Computed values

YAlTe3 (P21/m) | PBEsol | bulk modulus K 21 GPa
HfTi2V6Mn3 (Immm), (001)-plane biaxial strain: -3.6% | LDA | calculated band-gap energy 0.00 eV
RbKMgH4 (I4mm), at 5 GPa | PBE0 | calculated band-gap energy 5.47 eV
Ba2Ga3Si (P6/mmm), (11-20)-plane biaxial strain: -3% | HSE06 (remark: without LO-TO splitting) | top zone-centre optical mode 345 cm^-1
In2Ga2SSe3 (Cm) | HSE06+D3 | V/N 26.7 Å3/atom
CaAl2C2 (P-3m1) | PBEsol | single-crystal elastic constant C13 48.99 GPa | single-crystal elastic constant C33 244.7 GPa | single-crystal elastic constant C44 108.6 GPa | ν_VRH 0.165 | longitudinal wave velocity of the polycrystalline aggregate 9.579 km/s | vt (polycrystal) 6.070 km/s
TiCuAl2 (P4mm) | AM05 | ΔEf -0.21 eV atom⁻¹
AgInSn2 (P4/mmm) | WC (remark: without LO-TO splitting) | top zone-centre optical mode 118 cm^-1
ruthenium monosilicide (P4/nmm) | HSE06 | N(E) within ~0.4 eV of EF 0.370 states/eV per atom
RhScBr6 (C2) | HSE06+D3 | V/N 29.2 Å3/atom
iron(III) niobate (Pnc2), lattice parameters set to ScNbO4 values | BLYP+U | maximum site-projected spin moment 4.249 Bohr magnetons
hexagonal Pd2Ge (P-62m) | LDA | ΔEf -0.58 eV atom⁻¹
LiAgAl2Te4 (I-4) | r2SCAN | orientationally averaged effective hole mass (harmonic average) 0.449 m0
Ca2Pd3Si (R-3m), (11-20)-plane biaxial strain: +2% | HISS | V/N 18.8 Å3/atom
Li2Tl2STe3 (C2) | optB88-vdW | CBM effective mass 0.15 m0
rock-salt calcium oxide, (110)-plane biaxial strain: +2% | rigid-ion Morse (force field) (remark: without LO-TO splitting) | top zone-centre optical mode 391 cm^-1 [experimental value: unstrained CaO (Fm-3m): highest zone-centre phonon = 295 cm⁻¹ (infrared dielectric response)]
EuGe2-type barium disilicide, (10-10)-plane biaxial strain: -1.5% | SevenNet-0 (machine-learned potential) | energy difference ΔE with respect to the unstrained lattice 0.853 meV per atom | ⟨σ∥⟩ (tension positive) -0.328 GPa
Nb3C2 (R-3c) | PET-OMAD-S (machine-learned potential) | lowest ω_opt(Γ) (< 0 if imaginary) 170.0 cm^-1
Ta5Re (P4/mmm) | HSEsol | calculated band-gap energy 0.00 eV
AgAlSeTe (Cc) | PET-OMAD-S (machine-learned potential) | θD^el 200.4 K
AgInGeTe4 (I-4) | PBEsol+D3 (remark: doubtful: the gap is so narrow that the bands may be inverted) | CBM effective mass 0.06 m0
YAu2Si2 (I4/mmm), on the lattice of YCu2Si2 | HSE06 | lowest ω_opt(Γ) (< 0 if imaginary) 74.27 cm^-1
GdCo2IrPt2 (Imma) | HSE06 (remark: doubtful: the cell isn't fully relaxed) | ΔEf -0.61 eV atom⁻¹
Ge2SSe (I-42d) | PBEsol | lowest ω_opt(Γ) (< 0 if imaginary) -118.7 cm^-1